cubic perovskite AgNbO3 by PBEsol → mean atomic volume 12.3 Å³/atom [experimental value: AgNbO3 (Pbcm): volume 12.15 Å³/atom (292 K, diffraction)]
cubic perovskite SrNbO3 [Pm-3m] by PBEsol → D(E) averaged from about 0.2 eV below to about 0.2 eV above EF 0.234 states/eV per atom
tetragonal CaSi2 by r2SCAN → theoretical density 2.602 g/cm3, nearest-neighbor distance averaged over all atoms 2.555 Å, unit cell dimension a 4.262 Å, unit-cell parameter c 13.52 Å, shortest interatomic distance involving Ca 3.089 Å [experimental value: density 2.58 g/cm³ (α-ThSi2 type, high-pressure high-temperature synthesised form, X-ray diffraction), a = 4.283, c = 13.52 Å (tetragonal)]
hexagonal Ta2ZrN3 (tantalum zirconium nitride) [P-6m2] by PET-OMat-S (machine-learned potential) → B0 275 GPa
monoclinic Co-Pd-Ni compound Co5PdNi [Cm] by PBE → minimum first-shell coordination distance d_min of Pd 2.554 Å, longest Pd–neighbour distance in the first coordination sphere 2.616 Å
Ba2LaTaO6 [R-3], +3% biaxial strain in the (0001) plane by PBE → lowest zone-center optical phonon frequency (negative if imaginary) 72.48 cm^-1
trigonal SnZn3O4 (tin zinc oxide) [P3m1] by MACE-MPA-0 (machine-learned potential) (remark: without LO-TO splitting) → ω_max(Γ) 543 cm^-1
NbTiSi4 [C2/m], +1.5% biaxial strain in the (001) plane by PBEsol → calculated Eg 0.00 eV
rhombohedral YZnGaO4 (yttrium zinc gallium oxide) [R3m], (10-10) biaxial strain, ε = -1.6% by PBE → strain energy 4.442 meV atom⁻¹, ⟨σ∥⟩ (tension positive) -3.529 GPa
tetragonal ordered Mn3Sn0.5Ge0.5C [P4/mmm] by LDA (remark: doubtful: the average over energy may be far from the value at the Fermi level itself, and can even change the other way) → D(E) averaged from about 0.2 eV below to about 0.2 eV above EF 0.776 states/eV per atom, spin polarization P close to the Fermi level -40.36 %
orthorhombic ordered PbZr0.5Ti0.5O3 [Pmm2], uniaxially strained by -2% along [001] by LDA (remark: doubtful) → average electron effective mass 0.48 m₀
tetragonal SnCSi6 [P-42m], (001) biaxial strain, ε = -1% by GFN1-xTB (tight binding) → mean atomic volume 19.6 Å³/atom
rhombohedral Zr3Mo2N5 (zirconium molybdenum nitride) [R-3m], external pressure of 4 GPa by PBE → D(E) averaged from about 0.2 eV below to about 0.2 eV above EF 0.475 states/eV per atom
rhombohedral ordered NaTa0.5Nb0.5O3 [R3] by r2SCAN → calculated minimum direct band gap 2.960 eV
hexagonal RbNiI3 (rubidium nickel iodide) [P6_3/mmc] by revPBE → largest local spin magnetic moment μ_spin 1.312 μB
trigonal ordered In0.75Ga0.25Te0.5Se0.5 [P3m1], +2% strain along [1-100], no Poisson relaxation by r²SCAN+D3(BJ) → average electron effective mass 0.10 m₀
NbMoS2Se2 [P3m1] by PET-MAD-S 1.6 (machine-learned potential) (remark: doubtful: it includes the strain energy of another functional's geometry) → ΔEf -0.96 eV per atom
Sn3GeSe8 [P2/m], +1% uniaxial strain along [100] by PBE+D3(BJ) → strain energy 0.682 meV atom⁻¹, σ_uniaxial (tensile > 0) 0.902 GPa
orthorhombic ordered PtGe0.25Si0.75 [Pmn2_1], (010) biaxial strain, ε = +2.4% by PBEsol → longest Ge–neighbour distance in the first coordination sphere 2.970 Å, lattice strain Δd/d0 of the (010) planes -2.344 %
La2NiZnS6 [R-3] by PBE+U → total density of states (TDOS) at EF 0.378 states/eV per atom
tetragonal CdAlGaS4 (cadmium aluminum gallium sulfide) [I-4], (110) biaxial strain, ε = -1% by PBEsol → hole eff. mass (directional harmonic avg.) 0.490 m₀, strain energy 1.287 meV atom⁻¹, ⟨σ∥⟩ (tension positive) -0.839 GPa
Al2AsSb [R3m] by PBE → ΔEf -0.29 eV per atom
trigonal TiSn2S3Se3 [P3m1], +2.4% equibiaxial strain in (0001), other strain components zero by r²SCAN+rVV10 (remark: doubtful) → average electron effective mass 0.43 m₀
cubic YC6 (yttrium carbide) [Pm-3m] by SevenNet-l3i5 (machine-learned potential) → lowest zone-center optical phonon frequency (negative if imaginary) -541.2 cm^-1